At the r2SCAN+rVV10 level, rhombohedral Ca2LaY5Te8 (No. 166) shows a bulk modulus B of 58 GPa.
At the Eliashberg theory (on r2SCAN's linear response, with PBEsol's spin-orbit correction) level, orthorhombic Ta2H3 (No. 43) (spin-orbit: if heavy) shows a superconducting T_c within the isotropic approximation to Eliashberg theory of 10.2 K, a r2SCAN superconducting critical temperature from the anisotropic Eliashberg equations with any spin–orbit coupling (SOC) correction applied of 10.9 K, a λ_e-ph of 1.02, a logarithmic average phonon frequency ω_log in r2SCAN, including any spin-orbit correction of 16.8 meV, a γ (r2SCAN, with SOC correction if any) of 7.59 mJ/(mol K²) and a clean-limit λ_L (r2SCAN, SOC-corrected where applicable) of 52 nm.
At the r2SCAN+U level, triclinic FeAl2(PO4)3 (No. 2) shows an enthalpy of formation of -2.68 eV/atom.
At the r²SCAN level, monoclinic Cs5ScWO4(BO3)2 (No. 4) shows a D_calc of 4.43 g/cm^3 and a cohesive energy of 5.49 eV/atom.
At the TASK level, InAlP2 (P-4m2) shows a calculated difference between the minimum direct gap and the fundamental gap with the TASK functional of 0.44 eV.
According to vdW-DF3-opt2, orthorhombic Nb3WTe6Se2 (No. 44) has a D_calc of 7.81 g/cm^3, an energy above the convex hull of competing phases of 53 meV/atom and a DOS at the Fermi level of 0.71 per eV per atom.
According to r2SCAN's bands fitted to HSE06's (with spin-orbit coupling), orthorhombic KBaBiUO7 (No. 40) has a bandgap of the input band structure (HSE06 with SOC) of 2.81 eV.
At the Boltzmann equation in the hybrid HSE06 level, Cs2Hg3Se4 (Ibam) (temperature: 300) shows a mean ratio of phonon linewidth to phonon frequency at room temperature from the Boltzmann equation with HSE06 force constants of 23.51 %.
At the r²SCAN level, Ba2ZrTeO6 (Fm-3m) shows a calculated Kane energy E_P of the lowest direct interband transition of 0.68 eV.
According to r²SCAN, orthorhombic NaBa3Nd3Si6O20 (No. 40) has a shear modulus μ of 44 GPa and a Young's modulus (Y) of 114 GPa.
At the r2SCAN+U level, monoclinic V2W2O11 (No. 14) shows an enthalpy of formation of -2.22 eV/atom.
According to r²SCAN, Ca7Rh (R-3m) (no spin) has a D_calc of 2.06 g/cm^3, a cohesive energy of 2.55 eV/atom and a DOS at the Fermi level of 1.042 per eV per atom.
At the r²SCAN level, monoclinic ZnInGaAs2S (No. 8) shows a shear modulus μ of 35 GPa and a Young's modulus (Y) of 90 GPa.
At the r²SCAN level, tetragonal Ti4NbC3N2 (No. 139) shows a volume of 10.1 Å^3/atom.
At the r²SCAN level, monoclinic ZrAsTe (No. 12) shows a D_calc of 6.22 g/cm^3, an energy above the convex hull of competing phases of 271 meV/atom, a cohesive energy of 4.36 eV/atom and a DOS at the Fermi level of 0.68 per eV per atom.
According to r2SCAN+rVV10, orthorhombic Y3InTe6 (No. 36) has a D_calc of 5.76 g/cm^3, an energy above the convex hull of competing phases of 51 meV/atom and a cohesive energy of 4.37 eV/atom.
At the r2SCAN+rVV10 level, tetragonal AlBP2 (No. 122) shows an enthalpy of formation of -0.44 eV/atom.
According to r²SCAN, monoclinic silica (No. 6) has a volume of 15.1 Å^3/atom. Measurements on SiO2 (P3221) find a volume of 12.56 Å³/atom (diffraction).
At the r²SCAN level, rhombohedral CsMoBr4 (No. 160) (remark: without scattering by spins) shows a lattice thermal conductivity along the a axis at room temperature from the Boltzmann transport equation with r2SCAN of 0.19 W/(m·K), a κ_L along b at room temperature (r2SCAN, phonon BTE) of 0.19 W/(m·K), a c-axis κ_lat at room temperature from first-principles Boltzmann transport (r²SCAN) of 0.33 W/(m·K), an isotopically pure average lattice thermal conductivity at room temperature (r2SCAN, BTE) of 0.24 W/(m·K) and a κ_L along the highest-κ direction at room temperature (r2SCAN, BTE) of 0.33 W/(m·K).
According to r²SCAN, the (100) surface of InCr2Te4 (Fd-3m) has a specific surface energy of 0.38 J m⁻².
According to HSE06, tetragonal Hf3Zr4GeO16 (No. 111) (wavelength: 506) has a 506 nm refractive index calculated with the HSE06 hybrid functional of 2.11 and a birefringence Δn (λ = 506 nm, HSE06 bands) of 0.061.
According to HSE06, trigonal Sr5Ta4O15 (No. 164) has a calculated minimum direct band gap of 4.48 eV and a calculated fundamental gap including spin–orbit effects of 4.35 eV. In the lab, it shows a band gap of 4.75 eV (powder).
According to r²SCAN, a (211) slab of monoclinic Cu5Ga3Al2Se9S (No. 5) has a specific surface energy of 0.46 J m⁻².
According to Boltzmann equation in PET-MAD, on a structure that the potential relaxed and DFT didn't, rhombohedral Ba8Y6OF32 (No. 146) (temperature: 300) has a wave-like tunneling fraction of κ_L at room temperature from the Boltzmann transport equation with a machine learning potential of 42.01 %, a four-phonon scattering fraction for heat-carrying phonons at room temperature (BTE, MLIP) of 6.2 %, a MFP below which phonons contribute 50% of κ_lat at room temperature (ML potential, BTE) of 19.0 nm, a κ_ph(300 K) along a from Boltzmann transport with a machine-learned force field of 1.18 W/(m·K), a lattice contribution to the thermal conductivity along b at room temperature (Boltzmann transport, ML interatomic potential) of 1.18 W/(m·K) and a κ_L,c(300 K) from MLIP + phonon BTE of 1.32 W/(m·K).